First-principles data

C10H8As3O6Nb (C2) by r2SCAN+D3(BJ) → formation energy -0.24 eV per atom
ordered CuI0.75Cl0.25 (P-43m), under biaxial strain of -1% in the (001) plane by PET-OMAD-S+D3(BJ) (machine-learned potential) → volume 23.3 Å³ per atom
NaAuTe (P63/mmc) by DFT (r2SCAN) → shear modulus (Hill average) 12.76 GPa, Young's modulus (Hill average) 34.21 GPa, elastic constant C11 103.8 GPa, elastic constant C12 66.77 GPa, elastic constant C13 11.24 GPa, elastic constant C33 28.55 GPa
Zr2MnIn (P4/mmm), at 7.5 GPa by DFT (PBEsol) → density 8.107 g/cm³, mean distance to the nearest neighbour 2.941 Å, mean distance from the In site to its 8 nearest neighbours 2.943 Å
Al6Si5 (R-3c), at a pressure of 5 GPa by vdW-DF3-opt2 → hole mass (harmonic mean over directions) 0.357 m_e
ordered MnClBr0.5I0.5 (R3m), under uniaxial strain of +1% in the [0001] direction, other dimensions fixed by rev-vdW-DF2 → electron effective mass 2.11 electron masses
Zn3Sn3Se5Te (C2/m) by DFT (PBEsol) → calculated band gap 0.00 eV
CoAg2Sn4 (C2/m), at the lattice parameters of PdAg2Sn4 by PET-OMat-S (machine-learned potential) → bulk modulus 46 GPa
Pt5Ni2 (I4/mmm), +1% [110] uniaxial strain by DFT (PBEsol) → volume 13.8 Å³ per atom
TlNiRhCl6 (P-31m) by rev-vdW-DF2 → volume 25.5 Å³ per atom
Au2PbSb (P4/mmm), at the lattice parameters of Au2SnSb by DFT (PBEsol) → density of states within about 0.2 eV of the Fermi level 0.426 states/eV per atom, mean Fermi velocity 11.49 10⁵ m/s
TaZr3Co4 (Pmmm) by MACE-MPA-0 (machine-learned potential) → shear modulus (Hill average) 26.33 GPa, Young's modulus (Hill average) 74.05 GPa, Poisson's ratio (Hill average) 0.406, longitudinal speed of sound in a polycrystal 4.288 km/s, transverse speed of sound in a polycrystal 1.702 km/s, elastic Debye temperature 229.0 K
C4H9NO4S (Pc) by HSE06+D3 → lattice constant a 6.887 Å, lattice constant b 4.815 Å, lattice constant c 12.14 Å, density 1.550 g/cm³, mean distance to the nearest neighbour 1.145 Å, β of the conventional cell 117.2 °
AgLiAl2Te4 (I-4) by DFT (PBEsol) → formation energy -0.48 eV per atom
hcp tin by AM05 → density of states within about 0.2 eV of the Fermi level 0.513 states/eV per atom, mean Fermi velocity 12.52 10⁵ m/s
Ba3Zn2Sn4 (C2/m) by hybrid DFT (HSE06) → calculated band gap 0.00 eV
BaZn2As2 (P-3m1), under biaxial strain of -1% in the (0001) plane by r2SCAN-L → median energy of the optical transitions 3.363 eV, energy relative to the unstrained cell 0.841 meV/atom, mean in-plane stress, positive in tension -1.227 GPa
Ni2PdCuSn4 (P-3m1) by AM05 (remark: doubtful: it includes the strain energy of another functional's geometry) → formation energy -0.30 eV per atom
CaLaY2Te4 (Imma), Imma ordered phase, 46% dissimilar pairs by PET-OMat-S (machine-learned potential) → formation energy -1.47 eV per atom
Ba2IrRhNb2F2 (P-4m2), at the lattice parameters of Ba2IrRhSb2F2 by DFT (r2SCAN) → mean distance to the nearest neighbour 2.567 Å, mean distance from the Nb site to its 4 nearest neighbours 2.497 Å
Rb6Fe2O5 (Cm) by DFT (r2SCAN) (remark: doubtful) → hole mass (harmonic mean over directions) 6.787 m_e
HfTa3V4 (P4/mmm), at the lattice parameters of HfTa3Mo4 by DFT (r2SCAN) → density of states within about 0.2 eV of the Fermi level 1.760 states/eV per atom
Mn2Sn (P-62m), ferromagnetic (0001) planes stacked antiferromagnetically by DFT (r2SCAN) (remark: doubtful: it includes the strain energy of another functional's geometry) → energy relative to the ferromagnetic start 37.81 meV per Mn atom
thoreaulite (Ta2SnO6), under biaxial strain of -4.5% in the (010) plane, other dimensions fixed by DFT (PBEsol) → hole mass (harmonic mean over directions) 0.842 m_e, mean in-plane stress, positive in tension -13.95 GPa
Sr2CaMgCu4Sb4 (C2/m), under biaxial strain of +1% in the (001) plane by DFT (PBEsol) → volume 23.1 Å³ per atom
C2H4O2SSe (Pc), at 3 GPa by r2SCAN+D3(BJ) → volume 10.1 Å³ per atom; vs observed: C2H4O2SSe (Pc) at ambient pressure: volume 11.87 Å³/atom (173 K, diffraction)
CoPtNiSi3 (Pmm2) by TPSS → density of states within about 0.2 eV of the Fermi level 0.539 states/eV per atom
Mo5CrN6 (C2/m), on the lattice of Hf5CrN6 by DFT-LDA → density of states within about 0.4 eV of the Fermi level 0.733 states/eV per atom, spin polarisation near the Fermi level 15.82 %, largest spin moment on one atom 2.691 μB
IrCo5Al2 (Amm2) by r2SCAN+rVV10 → calculated band gap 0.00 eV
Ir3PdCu2 (P4mm) by BLYP → density of states within about 0.2 eV of the Fermi level 1.060 states/eV per atom
Ca2MnO3 (Immm), +2.4% [010] uniaxial strain by DFT-LDA → electron effective mass 1.54 electron masses
K2HgSiTe4 (I-42m), under uniaxial strain of +1.5% in the [001] direction, other dimensions fixed by DFT (PBEsol) → calculated smallest direct gap 0.772 eV